The (11-20) surface of Au3Ag2Sn3 (P63/mcm) (8.2 Å film) was studied in DFT-HSE06, where its theoretical VBM–CBM gap equals 0.00 eV.
The (10-10) surface of PtB (P-3m1) (15.9 Å film) was studied in DFT (LDA), where its theoretical VBM–CBM gap equals 0.00 eV.
The (110) surface of Ir3InAl2 (P4/mmm) (10.5 Å film) was studied in DFT-PBEsol, where its theoretical VBM–CBM gap equals 0.00 eV.
A sheet of MnAsS4 (C2/m) (2 layers) was studied in HSEsol, where its theoretical VBM–CBM gap equals 0.00 eV.
Within HISS, the (110) surface plane of YAg₂Al (Fm-3m, #225) (11.9 Å film) is found to have a theoretical VBM–CBM gap of 0.00 eV.
Within HISS, the (110) surface plane of Fe₅Ga (C2/m, #12) (10.4 Å film) is found to have a theoretical VBM–CBM gap of 0.00 eV.
Within HISS+SOC, the (101) surface of MoNi4 (I4/m) (8.9 Å film) is found to have a theoretical VBM–CBM gap of 0.00 eV. As measured, bulk MoNi4 (I4/m) has a band gap of 0 eV (metallic, no gap).
Within DFT-r2SCAN, Mg₃CuAl₃Ge₂ (P-62m, #189) is found to have a theoretical VBM–CBM gap of 0.00 eV.